Relaxed structures from a DFT study of Li on Al's site in LaAlO3 (R-3c)

They can include metastable forms and reference structures, such as a clean host or a free molecule. Learned potentials proposed many of the starting structures, and made any amorphous part.

A periodic cell (Al15La16LiO48, charge -2), relaxed in r2SCAN with forces of up to 0.19 eV/Å left:
80
Lattice="-5.3688 3.0997 8.7405 -5.3688 -3.0997 -8.7405 0 -6.1993 8.7405" pbc="T T T"
La -5.376 -3.107 -5.572
O -5.394 -4.537 -3.434
O -4.163 -2.174 -3.336
O -6.867 -2.288 -3.088
Al -5.382 -3.094 -2.193
O -3.914 -3.879 -1.257
O -6.589 -4.054 -1.063
La -8.149 -1.486 -1.067
La -2.595 -1.492 -1.06
La -5.384 -6.298 -1.049
O -5.378 -1.633 -0.974
Al -2.694 -4.647 -0.004
Li -0.002 0.001 0.001
O -5.368 -7.583 1.031
O -8.029 -3.019 0.964
O -2.694 -3.02 0.958
O -6.835 -0.612 1.033
O -4.149 -5.241 1.065
La -5.367 -3.095 1.054
O -1.549 -0.655 1.109
O -6.847 -5.396 1.254
O -9.455 -0.815 1.3
O -4.187 -0.779 1.268
Al -5.376 -6.173 2.203
Al -8.034 -1.557 2.195
Al -2.709 -1.569 2.201
O -3.901 -6.977 3.126
O -1.213 -2.362 3.103
O -6.569 -2.33 3.099
O -6.594 -7.132 3.33
La -8.089 -4.665 3.264
La -2.663 -4.661 3.26
O -9.251 -2.499 3.339
O -3.897 -2.503 3.326
La -5.386 0.04 3.261
O -5.388 -4.738 3.412
O -8.035 -0.084 3.405
O -2.699 -0.101 3.426
Al -2.693 -7.745 4.367
Al -5.375 -3.097 4.367
Al -0.007 -3.095 4.366
O -8.058 -6.092 5.303
O -2.721 -6.108 5.328
O -5.368 -1.453 5.317
O -6.858 -3.687 5.405
O -1.5 -3.692 5.392
O -4.161 0.938 5.397
La -5.376 -6.232 5.463
La -8.097 -1.528 5.472
La -2.668 -1.532 5.465
O -4.184 -3.864 5.636
O -9.537 -3.83 5.628
O -6.853 0.783 5.604
Al -8.042 -4.626 6.531
Al -2.719 -4.632 6.537
Al -5.378 -0.02 6.53
O -1.301 -5.372 7.437
O -6.563 -5.413 7.465
O -3.906 -0.795 7.476
O -9.204 -5.532 7.627
O -3.917 -5.581 7.697
La -5.381 -3.097 7.68
O -6.606 -0.953 7.665
O -5.386 1.388 7.703
O -8.057 -3.174 7.77
O -2.721 -3.17 7.768
Al -5.375 -6.195 8.737
Al -2.693 -1.546 8.738
O -5.375 -4.557 9.706
La -8.152 -4.696 9.794
La -2.61 -4.699 9.799
O -4.168 -2.137 9.796
La -5.366 0.102 9.782
O -6.839 -2.313 9.988
Al -5.373 -3.098 10.927
O -3.891 -3.905 11.824
O -6.589 -4.017 12.072
O -5.361 -1.656 12.17
Al -2.694 -4.648 13.107
La -5.381 -3.083 14.317

A periodic cell (Al39La40LiO120, charge -2), relaxed in r2SCAN:
200
Lattice="-2.6844 -4.6495 13.1107 8.0532 7.7492 8.7405 -13.4219 1.5498 4.3702" pbc="T T T"
Li 0.002 0 0
La 0.007 -0.006 3.162
O 1.459 2.426 3.232
La -5.362 0.004 3.273
O -1.24 2.162 3.307
O -2.827 -0.052 3.37
Al -8.049 1.551 4.37
Al -2.685 1.551 4.371
O -2.569 3.149 5.404
O 2.806 3.141 5.415
La -2.673 -1.539 5.46
O -6.815 0.688 5.54
O -1.459 0.697 5.548
O -9.48 0.95 5.456
O 1.241 0.947 5.46
O -4.14 0.963 5.46
La -5.372 3.108 5.462
La 0.001 3.091 5.458
Al 0.001 0 6.541
Al -10.713 -0.013 6.572
Al -5.366 0 6.556
Al -2.684 4.649 6.555
Al 2.695 4.656 6.558
O -9.267 -0.692 7.57
O -3.907 -0.681 7.557
La -2.681 1.547 7.647
La -8.057 1.561 7.642
O -6.603 3.961 7.575
O -1.234 3.957 7.576
O 4.134 3.967 7.583
O -6.593 -0.952 7.662
O -1.233 -0.942 7.653
O -10.825 1.503 7.734
O -5.487 1.505 7.718
O -0.116 1.507 7.709
O -9.284 3.712 7.669
O -3.922 3.703 7.656
O 1.448 3.705 7.66
O 2.545 6.157 7.704
La 5.467 6.244 7.688
Al -8.052 -1.55 8.74
Al -2.688 -1.547 8.737
Al -10.734 3.099 8.745
Al -5.371 3.101 8.74
Al -0.001 3.098 8.74
O -4.159 -2.131 9.787
O -13.305 0.041 9.772
La -10.751 0.01 9.834
La -5.367 0.012 9.841
La -0.018 0.002 9.836
O -7.936 0.05 9.766
O -2.569 0.058 9.751
O -6.819 2.503 9.827
O -1.448 2.497 9.825
La -8.063 4.663 9.84
O -5.25 4.692 9.758
La -2.681 4.661 9.838
O 0.117 4.692 9.769
La 2.684 4.656 9.822
O 1.219 7.148 9.814
O -1.45 -2.392 9.892
O -9.502 2.244 9.917
O -4.136 2.247 9.913
O 1.232 2.235 9.902
O -1.458 6.883 9.907
O 3.877 6.869 9.918
O 6.526 7.1 9.879
Al -5.392 -3.086 10.907
Al -2.685 1.535 10.93
Al 2.685 1.55 10.925
Al -8.054 1.551 10.926
Al -5.368 6.175 10.906
Al -0.012 6.205 10.928
Al 5.348 6.185 10.941
O -3.992 -3.748 11.882
O -11.969 0.864 11.947
O -6.604 0.872 11.946
O -1.223 0.868 11.94
O -3.905 5.476 11.929
O 1.455 5.517 11.941
La -8.049 -1.561 12.031
O -9.288 0.596 12.03
O -3.917 0.591 12.025
O 1.456 0.611 12.028
La -10.736 3.096 12.019
La -5.362 3.103 12.03
La 0.004 3.093 12.017
O -6.616 5.218 12.008
O -1.223 5.234 12.028
O 4.135 5.243 12.034
O -5.478 7.616 12.027
La -2.688 -1.654 12.057
O -10.861 -1.597 12.083
O -5.51 -1.576 12.076
O -0.103 -1.573 12.072
O -8.184 3.048 12.088
O -2.796 3.041 12.09
O 2.564 3.058 12.078
O -0.117 7.706 12.081
La -2.768 7.794 12.054
Al -10.738 -0.002 13.112
Al -5.371 0.004 13.109
Al 0.003 0.002 13.109
Al -8.055 4.648 13.11
Al -2.681 4.646 13.111
Al 2.685 4.651 13.108
O -7.933 -3.059 14.141
O -10.616 1.591 14.144
O -5.255 1.607 14.132
O 0.131 1.603 14.13
O -7.946 6.222 14.149
O -2.542 6.225 14.144
O 2.807 6.247 14.135
La -5.284 -3.146 14.167
O -2.573 -2.967 14.194
O -12.187 -0.593 14.186
O -6.829 -0.585 14.193
O -1.435 -0.568 14.212
La -2.689 1.548 14.192
La -8.057 1.557 14.203
La 2.685 1.553 14.2
O -9.508 4.039 14.192
O -4.136 4.058 14.194
O 1.236 4.052 14.19
La -0.003 6.21 14.19
La -5.363 6.304 14.164
O -9.507 -0.87 14.278
O -4.146 -0.83 14.289
O -6.829 3.778 14.278
O -1.448 3.779 14.276
O 3.917 3.787 14.275
O -4.06 8.399 14.338
Al -8.04 -1.557 15.292
Al -13.399 -1.536 15.279
Al -2.684 -1.525 15.314
Al -5.367 3.114 15.29
Al 0.002 3.099 15.294
O -14.578 -2.451 16.34
O -11.929 -2.223 16.3
O -6.594 -2.232 16.315
O -9.284 2.415 16.317
O -3.916 2.406 16.31
O 1.45 2.402 16.301
O -6.601 7.045 16.33
O -9.271 -2.499 16.406
La -10.738 -0.007 16.397
O -8.17 -0.042 16.45
La -5.369 -0.012 16.381
La 0.013 -0.013 16.381
O -1.233 2.145 16.393
O -6.604 2.152 16.394
La -8.035 4.648 16.383
La -2.685 4.637 16.379
La 2.699 4.64 16.388
O 5.255 4.607 16.45
O -3.893 6.78 16.433
O -2.804 -0.042 16.461
O -5.485 4.593 16.466
O -0.115 4.599 16.454
Al -2.682 1.548 17.479
Al -8.051 1.551 17.48
Al 2.683 1.55 17.475
Al -5.364 6.196 17.483
La -13.518 -1.592 18.531
O -10.6 -1.506 18.513
O 1.232 0.938 18.55
O -7.937 3.143 18.51
O -2.563 3.143 18.504
O 2.773 3.147 18.485
O -12.185 0.687 18.639
O -6.818 0.691 18.643
O -1.45 0.685 18.643
O -9.5 0.944 18.56
O -4.13 0.946 18.565
La -5.371 3.101 18.572
La 0.006 3.09 18.577
O -6.819 5.592 18.567
O -1.46 5.602 18.558
O -4.145 5.327 18.66
O 1.216 5.342 18.65
Al -10.747 -0.006 19.661
Al -8.053 4.649 19.679
Al -2.685 4.649 19.665
O -6.592 3.95 20.67
O -1.237 3.964 20.682
O -10.855 1.507 20.808
O -5.482 1.5 20.816
La -2.682 1.54 20.758
La -8.054 1.558 20.761
O -9.293 3.703 20.759
O -3.911 3.686 20.76
O 1.429 3.7 20.764
La -5.38 6.189 20.758
Al -5.367 3.098 21.849
Al -0.003 3.098 21.85
O -5.227 4.703 22.848
O -6.811 2.487 22.913
La -2.69 4.644 22.946
O -9.51 2.226 22.989
La -8.058 4.656 23.058

A periodic cell (Al15La16LiO48), relaxed in HSE06 with forces of up to 0.16 eV/Å left:
80
Lattice="-5.3688 3.0997 8.7405 -5.3688 -3.0997 -8.7405 0 -6.1993 8.7405" pbc="T T T"
La -5.286 -3.068 -5.547
O -5.214 -4.64 -3.298
O -6.807 -2.472 -3.315
O -4.111 -2.185 -3.283
Al -5.407 -3.112 -2.214
La -5.373 -6.231 -1.069
O -6.678 -4.003 -1.135
O -3.971 -3.753 -1.103
O -5.55 -1.551 -1.11
La -2.875 -1.553 -1.144
La -8.033 -1.49 -1.053
O -1.399 -0.756 0.884
O -6.791 -5.566 1.037
O -5.167 -7.656 1.138
O -4.093 -5.243 1.122
O -7.853 -3.114 1.104
La -5.385 -3.134 1.082
O -2.496 -3.141 1.088
O -4.104 -0.966 1.076
O -6.747 -0.614 1.116
O -9.371 -0.911 1.225
Al -5.355 -6.185 2.183
Al -8.003 -1.565 2.221
Al -2.716 -1.646 2.17
O -6.616 -7.121 3.247
O -1.212 -2.144 3.22
La -5.346 0.023 3.21
O -2.788 -0.007 3.159
O -3.914 -6.837 3.297
La -8.041 -4.681 3.279
O -5.56 -4.664 3.273
La -2.666 -4.688 3.26
O -9.259 -2.513 3.324
O -3.909 -2.516 3.272
O -6.571 -2.182 3.263
O -8.119 -0.033 3.401
Al -8.029 -7.733 4.346
Al -10.729 -3.089 4.367
Al -5.36 -3.115 4.355
Al -8.016 1.557 4.394
O -7.817 -6.165 5.391
La -5.374 -6.206 5.427
O -4.14 -4.058 5.431
O -1.465 -3.684 5.387
O -5.131 -1.568 5.408
La -2.622 -1.551 5.421
O -2.514 -6.186 5.456
O -9.493 -3.999 5.475
O -6.8 -3.685 5.481
La -8.094 -1.572 5.475
O -4.135 0.973 5.539
O -6.739 0.732 5.632
Al -8.051 -4.66 6.538
Al -2.716 -4.607 6.518
Al -5.361 -0.16 6.466
O -9.258 -5.654 7.514
O -3.974 -5.541 7.638
O -1.332 -5.099 7.596
O -2.965 -2.987 7.566
O -6.628 -0.985 7.586
O -6.621 -5.285 7.653
O -8.251 -3.138 7.687
La -5.402 -3.146 7.67
O -4.047 -0.452 7.729
O -6.117 1.698 8.482
Al -5.365 -6.192 8.743
Li -10.61 -5.995 8.739
Al -8.038 -1.564 8.744
Al -2.703 -1.519 8.724
La -2.609 -4.633 9.737
La -8.122 -4.698 9.806
O -5.147 -4.666 9.838
O -6.774 -2.505 9.832
O -4.082 -2.201 9.842
La -5.301 -0.032 9.929
Al -5.352 -3.132 10.931
O -6.605 -4.051 12.029
O -3.937 -3.751 12.031
O -5.519 -1.577 12.041
La -5.381 -3.039 14.233

A periodic cell (Al15La16LiO48, charge -2), relaxed in HSE06:
80
Lattice="-5.3688 3.0997 8.7405 -5.3688 -3.0997 -8.7405 0 -6.1993 8.7405" pbc="T T T"
La -5.365 -3.105 -5.584
Al -5.368 -6.196 -4.368
O -5.187 -4.605 -3.328
O -4.117 -2.126 -3.251
O -6.814 -2.45 -3.24
Al -5.369 -3.095 -2.181
La -5.38 -6.293 -1.05
O -6.595 -4.095 -1.103
O -3.912 -3.705 -1.111
La -8.123 -1.491 -1.054
La -2.594 -1.511 -1.053
O -5.592 -1.575 -1.048
Li -5.366 -9.294 0.002
Al -8.052 -4.648 0.001
Al -2.683 -4.647 0.001
O -2.477 -3.078 1.047
O -5.167 -7.627 1.11
O -6.828 -5.566 1.119
O -4.119 -5.181 1.135
O -7.829 -3.087 1.069
La -5.369 -3.088 1.069
O -4.155 -0.933 1.13
O -6.798 -0.561 1.113
O -9.421 -0.969 1.167
O -1.518 -0.616 1.174
Al -5.369 -6.172 2.205
Al -8.03 -1.556 2.203
Al -2.703 -1.565 2.204
O -6.619 -7.183 3.262
O -3.925 -6.796 3.293
La -8.081 -4.671 3.267
O -5.601 -4.674 3.325
La -2.642 -4.661 3.272
O -3.919 -2.555 3.258
O -9.274 -2.533 3.292
O -6.59 -2.154 3.261
O -1.229 -2.195 3.251
O -8.251 -0.015 3.32
La -5.369 0.034 3.272
O -2.899 -0.051 3.362
Al -8.052 -7.746 4.371
Al -2.683 -7.747 4.371
Al -5.369 -3.097 4.372
O -2.484 -6.179 5.424
O -7.834 -6.143 5.382
O -1.462 -3.664 5.45
O -5.134 -1.519 5.417
La -5.366 -6.226 5.47
O -9.505 -3.998 5.491
O -4.146 -4.041 5.482
O -6.818 -3.64 5.486
La -8.092 -1.53 5.471
La -2.651 -1.526 5.479
O -6.809 0.605 5.452
O -4.115 0.99 5.482
Al -8.034 -4.631 6.541
Al -2.706 -4.637 6.54
Al -5.365 -0.022 6.538
O -9.221 -5.58 7.569
O -3.937 -5.634 7.63
O -6.578 -5.261 7.613
O -1.316 -5.229 7.575
O -6.616 -1.01 7.608
O -3.907 -0.624 7.626
O -5.571 1.433 7.63
O -8.259 -3.116 7.696
La -5.364 -3.102 7.674
O -2.909 -3.108 7.675
Al -5.367 -6.196 8.743
La -8.145 -4.685 9.799
La -2.612 -4.7 9.797
O -5.143 -4.616 9.79
O -4.14 -2.095 9.849
La -5.359 0.102 9.791
O -6.823 -2.489 9.855
Al -5.366 -3.099 10.925
O -6.619 -4.066 11.994
O -3.919 -3.742 11.983
O -5.546 -1.587 12.07
La -5.367 -3.087 14.324

A periodic cell (Al15La16LiO48, charge -1, net moment 1 μB), relaxed in HSE06:
80
Lattice="-5.3688 3.0997 8.7405 -5.3688 -3.0997 -8.7405 0 -6.1993 8.7405" pbc="T T T"
La -5.363 -3.109 -5.574
Al -8.048 -1.555 -4.37
Al -2.685 -1.551 -4.372
O -5.192 -4.623 -3.317
O -4.114 -2.145 -3.252
O -6.808 -2.451 -3.246
Al -5.373 -3.097 -2.187
O -6.618 -4.086 -1.116
O -3.929 -3.738 -1.108
La -2.623 -1.576 -1.072
La -8.108 -1.495 -1.054
La -5.307 -6.193 -1.026
O -5.566 -1.582 -1.05
Li -10.666 -0.015 0.018
Al -5.358 0.001 0.002
O -2.48 -3.065 1.047
O -5.192 -7.613 1.065
O -6.832 -5.547 1.123
O -4.115 -5.182 1.137
O -7.842 -3.076 1.06
La -5.384 -3.078 1.083
O -4.167 -0.928 1.146
O -6.803 -0.565 1.101
O -9.43 -0.958 1.175
O -1.524 -0.589 1.157
Al -5.377 -6.178 2.196
Al -8.037 -1.555 2.198
Al -2.715 -1.56 2.202
O -6.621 -7.189 3.256
O -3.936 -6.836 3.264
La -8.067 -4.659 3.266
O -5.585 -4.69 3.334
La -2.666 -4.679 3.251
O -3.936 -2.553 3.256
O -9.286 -2.53 3.283
O -6.602 -2.172 3.255
O -1.272 -2.233 3.314
O -8.239 -0.028 3.325
La -5.381 0.024 3.269
O -2.894 -0.054 3.359
Al -10.7 -3.103 4.377
Al -5.371 -3.1 4.372
O -7.841 -6.152 5.373
O -2.515 -6.172 5.414
O -5.152 -1.518 5.421
O -6.807 0.613 5.449
La -5.377 -6.244 5.459
O -9.484 -3.993 5.494
O -4.148 -4.029 5.483
O -6.811 -3.649 5.48
La -8.075 -1.536 5.46
La -2.679 -1.5 5.491
O -4.102 0.967 5.479
O -1.418 -3.727 5.562
Al -8.021 -4.638 6.539
Al -2.789 -4.644 6.541
Al -5.372 -0.008 6.54
O -1.23 -5.134 7.434
O -9.183 -5.589 7.582
O -6.541 -5.273 7.586
O -6.628 -0.981 7.617
O -3.928 -0.624 7.635
O -5.591 1.466 7.618
O -3.877 -5.651 7.665
O -8.219 -3.118 7.709
La -5.391 -3.086 7.684
O -2.936 -3.121 7.694
Al -2.696 -1.546 8.746
Al -8.04 -1.542 8.754
La -8.14 -4.696 9.799
O -5.159 -4.609 9.786
La -5.35 0.099 9.791
La -2.653 -4.665 9.854
O -6.821 -2.469 9.868
O -4.142 -2.095 9.867
Al -5.376 -3.093 10.929
O -6.62 -4.063 11.998
O -3.921 -3.754 11.978
O -5.556 -1.594 12.1
La -5.338 -3.112 14.268

A periodic cell (Al15La16LiO48, charge +2, net moment 2 μB), relaxed in HSE06:
80
Lattice="-5.3688 3.0997 8.7405 -5.3688 -3.0997 -8.7405 0 -6.1993 8.7405" pbc="T T T"
La -5.366 -3.117 -5.348
O -4.078 -2.344 -3.379
O -5.358 -4.718 -3.162
O -6.789 -2.432 -3.241
Al -5.342 -3.104 -2.165
La -2.675 -1.555 -1.175
O -5.309 -1.48 -1.187
La -5.359 -6.232 -1.123
O -3.921 -3.751 -1.099
La -7.989 -1.563 -1.14
O -6.609 -3.814 -0.954
Al -8.037 -4.619 0
Al -5.319 -0.009 -0.014
O -4.097 -5.54 0.906
O -1.308 -0.958 0.944
O -6.833 -0.803 0.948
La -5.303 -3.117 1.056
O -8.19 -3.029 1.143
O -3.993 -0.909 1.084
O -6.79 -5.397 1.175
O -10.604 -0.983 1.17
O -2.737 -3.248 1.267
O -5.591 -7.745 1.444
Al -5.308 -6.09 2.209
Al -7.907 -1.618 2.287
Al -2.677 -1.622 2.262
O -8.195 0.057 3.006
O -5.277 -4.532 3.159
O -2.666 0.071 3.188
O -3.901 -6.803 3.282
La -8.044 -4.667 3.281
La -2.664 -4.661 3.311
O -6.536 -2.184 3.261
O -1.229 -2.222 3.271
La -5.309 0.018 3.266
O -6.582 -6.947 3.372
O -9.25 -2.318 3.41
O -3.905 -2.27 3.469
Al -8.039 1.526 4.333
Al -8.035 -7.749 4.364
Al -10.712 -3.091 4.37
Al -5.329 -3.111 4.382
O -6.786 -3.93 5.281
O -1.423 -3.876 5.316
O -6.803 0.524 5.371
O -4.118 0.758 5.38
O -8.013 -6.27 5.523
La -5.308 -6.189 5.491
O -9.48 -3.989 5.527
O -4.084 -4.029 5.501
La -8.043 -1.597 5.5
La -2.644 -1.596 5.509
O -2.62 -6.309 5.563
O -5.361 -1.693 5.606
Al -5.382 -0.12 6.526
Al -2.644 -4.653 6.556
Al -7.991 -4.646 6.565
O -5.169 1.581 7.236
O -7.925 -2.984 7.51
O -6.515 -5.301 7.578
O -1.239 -5.242 7.564
La -5.308 -3.136 7.64
O -2.634 -3.019 7.568
O -3.932 -0.704 7.611
O -3.889 -5.414 7.765
O -6.633 -0.653 7.797
O -9.124 -5.348 7.865
Li -10.674 -6.063 8.486
Al -8.039 -1.559 8.735
O -4.068 -2.385 9.73
La -7.966 -4.599 9.806
La -2.66 -4.63 9.78
O -6.745 -2.45 9.849
O -5.338 -4.76 9.934
La -5.394 -0.207 9.872
Al -5.33 -3.15 10.936
O -3.905 -3.781 11.999
O -5.325 -1.525 11.956
O -6.593 -3.908 12.117
La -5.383 -3.022 14.161

A periodic cell (Al15La16LiO48, charge -1, net moment 1 μB), relaxed in HSE06 with forces of up to 0.14 eV/Å left:
80
Lattice="-5.3688 3.0997 8.7405 -5.3688 -3.0997 -8.7405 0 -6.1993 8.7405" pbc="T T T"
La -5.336 -3.086 -5.526
Al -5.367 -6.199 -4.366
O -5.192 -4.608 -3.328
O -6.823 -2.467 -3.265
O -4.116 -2.128 -3.251
Al -5.379 -3.1 -2.187
O -6.605 -4.087 -1.112
O -3.917 -3.708 -1.116
O -5.592 -1.575 -1.064
La -8.118 -1.488 -1.051
La -2.647 -1.529 -1.121
La -5.367 -6.287 -1.047
Al -8.054 -4.633 -0.008
Al -5.372 -0.004 0
O -2.45 -3.05 1.026
O -5.162 -7.605 1.106
O -6.821 -5.538 1.116
O -4.103 -5.172 1.134
O -7.859 -3.079 1.06
La -5.395 -3.112 1.063
O -4.167 -0.964 1.128
O -6.82 -0.57 1.094
O -9.462 -0.966 1.198
O -1.544 -0.537 1.27
Al -5.358 -6.164 2.205
Al -8.043 -1.557 2.204
Al -2.733 -1.639 2.203
O -6.586 -2.167 3.243
O -1.232 -2.208 3.247
O -2.813 -0.024 3.236
O -6.605 -7.15 3.276
O -3.913 -6.813 3.286
La -8.061 -4.661 3.28
O -5.573 -4.667 3.324
La -2.646 -4.682 3.283
O -9.267 -2.537 3.305
O -3.911 -2.539 3.285
O -8.22 -0.021 3.329
La -5.402 0.028 3.255
Al -8.03 -7.713 4.366
Al -5.367 -3.101 4.373
O -7.856 -6.158 5.402
O -2.489 -6.179 5.427
O -5.162 -1.539 5.427
O -4.116 0.923 5.41
La -5.369 -6.209 5.468
O -9.511 -4.003 5.501
O -4.143 -4.04 5.491
O -6.824 -3.667 5.468
O -1.453 -3.68 5.46
La -8.088 -1.548 5.477
La -2.66 -1.549 5.499
O -6.816 0.61 5.474
Al -8.038 -4.634 6.546
Al -2.705 -4.644 6.547
Al -5.38 -0.038 6.542
O -9.216 -5.572 7.585
O -3.938 -5.632 7.641
O -6.58 -5.267 7.61
O -1.326 -5.234 7.603
O -6.613 -1.007 7.618
O -3.916 -0.62 7.619
O -5.57 1.457 7.635
O -8.245 -3.114 7.695
La -5.387 -3.11 7.663
O -2.903 -3.097 7.666
Li -10.693 -6.149 8.732
Al -8.045 -1.541 8.742
La -8.14 -4.668 9.802
O -5.155 -4.63 9.802
La -2.655 -4.595 9.779
O -4.128 -2.126 9.839
La -5.322 0.045 9.814
O -6.815 -2.475 9.866
Al -5.367 -3.105 10.933
O -6.607 -4.065 12.01
O -3.905 -3.742 11.978
O -5.532 -1.591 12.069
Al -8.043 -4.647 13.113
La -5.372 -3.087 14.322

A periodic cell (Al15La16LiO48, charge +1, net moment 1 μB), relaxed in HSE06 with forces of up to 0.14 eV/Å left:
80
Lattice="-5.3688 3.0997 8.7405 -5.3688 -3.0997 -8.7405 0 -6.1993 8.7405" pbc="T T T"
La -5.294 -3.075 -5.548
O -5.231 -4.648 -3.291
O -6.816 -2.478 -3.312
O -4.117 -2.201 -3.297
Al -5.407 -3.115 -2.222
La -5.399 -6.183 -1.083
O -6.684 -3.982 -1.115
O -3.985 -3.765 -1.104
La -2.871 -1.571 -1.142
O -5.526 -1.541 -1.123
La -7.994 -1.582 -1.018
Li -5.266 -9.117 0.001
O -1.396 -0.774 0.88
O -6.792 -5.573 1.048
O -4.097 -5.26 1.114
O -2.52 -3.152 1.098
O -7.862 -3.131 1.12
La -5.367 -3.139 1.102
O -4.104 -0.965 1.076
O -6.735 -0.63 1.114
O -5.198 -7.684 1.174
O -9.345 -0.889 1.178
Al -5.354 -6.172 2.19
Al -8.006 -1.561 2.214
Al -2.712 -1.642 2.164
O -2.758 0.015 3.131
O -1.218 -2.149 3.219
La -5.345 0.004 3.212
O -3.925 -6.838 3.297
La -8.051 -4.66 3.252
La -2.679 -4.679 3.255
O -5.538 -4.638 3.254
O -9.284 -2.482 3.305
O -3.912 -2.486 3.281
O -6.587 -2.187 3.268
O -6.641 -7.028 3.352
O -8.122 -0.022 3.379
Al -2.697 1.514 4.348
Al -10.729 -3.09 4.364
Al -5.359 -3.117 4.356
Al -8.026 1.556 4.394
La -5.34 -6.2 5.441
O -4.133 -4.058 5.436
O -1.465 -3.702 5.372
O -5.153 -1.589 5.418
La -2.635 -1.568 5.414
O -7.927 -6.203 5.507
O -2.544 -6.193 5.458
O -9.482 -3.992 5.466
O -6.804 -3.722 5.454
La -8.1 -1.561 5.454
O -4.141 0.921 5.506
O -6.745 0.73 5.622
Al -8.023 -4.588 6.542
Al -2.699 -4.615 6.519
Al -5.371 -0.172 6.46
O -9.236 -5.74 7.392
O -1.29 -5.103 7.582
O -2.923 -2.998 7.57
O -6.648 -0.995 7.578
O -3.957 -5.531 7.655
O -6.622 -5.267 7.657
O -8.272 -3.16 7.697
La -5.373 -3.136 7.676
O -4.058 -0.482 7.728
O -6.108 1.675 8.493
Al -5.363 -6.183 8.746
Al -8.047 -1.572 8.743
Al -2.705 -1.534 8.734
La -2.613 -4.643 9.727
O -6.772 -2.502 9.83
O -4.078 -2.213 9.841
La -8.083 -4.679 9.869
O -5.154 -4.671 9.855
La -5.321 -0.043 9.922
Al -5.347 -3.132 10.928
O -6.618 -4.042 12.022
O -3.943 -3.744 12.05
O -5.518 -1.577 12.034
La -5.418 -3.051 14.178

A periodic cell (Al15La16LiO48), relaxed in DD-RSH-CAM:
80
Lattice="-5.3688 3.0997 8.7405 -5.3688 -3.0997 -8.7405 0 -6.1993 8.7405" pbc="T T T"
La -5.288 -3.069 -5.55
O -5.219 -4.64 -3.301
O -6.803 -2.464 -3.316
O -4.109 -2.189 -3.286
Al -5.407 -3.114 -2.216
La -5.37 -6.234 -1.068
O -6.676 -4.001 -1.133
O -3.976 -3.756 -1.103
O -5.539 -1.552 -1.11
La -2.87 -1.556 -1.144
La -8.033 -1.494 -1.057
O -1.407 -0.746 0.915
O -6.788 -5.558 1.037
O -5.17 -7.649 1.142
O -4.09 -5.243 1.119
O -7.858 -3.119 1.104
La -5.384 -3.138 1.086
O -2.507 -3.14 1.091
O -4.108 -0.963 1.076
O -6.741 -0.621 1.116
O -9.358 -0.907 1.235
Al -5.352 -6.184 2.182
Al -8 -1.568 2.223
Al -2.72 -1.646 2.172
O -6.619 -7.114 3.248
O -1.215 -2.154 3.22
La -5.345 0.02 3.208
O -2.788 -0.009 3.164
O -3.916 -6.844 3.297
La -8.044 -4.68 3.275
O -5.554 -4.666 3.273
La -2.668 -4.689 3.254
O -9.265 -2.509 3.324
O -3.914 -2.514 3.268
O -6.576 -2.197 3.261
O -8.111 -0.031 3.401
Al -8.028 -7.732 4.343
Al -10.729 -3.09 4.367
Al -5.356 -3.118 4.355
Al -8.015 1.558 4.392
O -7.826 -6.165 5.386
La -5.373 -6.204 5.424
O -4.133 -4.058 5.429
O -1.46 -3.69 5.384
O -5.137 -1.572 5.404
La -2.619 -1.554 5.416
O -2.522 -6.187 5.452
O -9.49 -3.994 5.473
O -6.797 -3.697 5.475
La -8.095 -1.573 5.475
O -4.135 0.966 5.534
O -6.733 0.732 5.633
Al -8.05 -4.661 6.537
Al -2.714 -4.608 6.516
Al -5.36 -0.17 6.456
O -9.256 -5.641 7.514
O -3.979 -5.54 7.638
O -1.343 -5.096 7.595
O -2.955 -2.986 7.567
O -6.629 -0.981 7.583
O -6.623 -5.29 7.651
O -8.241 -3.135 7.684
La -5.398 -3.145 7.672
O -4.053 -0.456 7.721
O -6.124 1.711 8.533
Al -5.368 -6.189 8.743
Li -10.609 -5.99 8.744
Al -8.037 -1.56 8.745
Al -2.701 -1.521 8.723
La -2.611 -4.628 9.738
La -8.122 -4.694 9.804
O -5.154 -4.665 9.841
O -6.771 -2.497 9.833
O -4.079 -2.201 9.842
La -5.305 -0.032 9.925
Al -5.351 -3.13 10.929
O -6.603 -4.045 12.03
O -3.939 -3.755 12.029
O -5.514 -1.579 12.041
La -5.385 -3.039 14.225
